First-principles data

1. orthorhombic Ta3CN2 (#38), (010) surface plane, 9.1 Å film: SevenNet-l3i5 (machine-learned potential) surface energy 2.47 J/m2
2. monoclinic MnMg2B6 (#12), (001) surface plane, 18.4 Å film: PBEsol surface energy 1.96 J/m2
3. montroydite (HgO) (Pnma): r2SCAN+D3(BJ) lattice constant a 6.640 Å, lattice constant b 5.528 Å, lattice constant c 3.541 Å [experiment: a = 6.612, b = 5.52, c = 3.521 Å (on the paper's own axes)]
4. Ru2P (Fm-3m), (111) surface, 12.7 Å film: vdW-DF work function 4.39 eV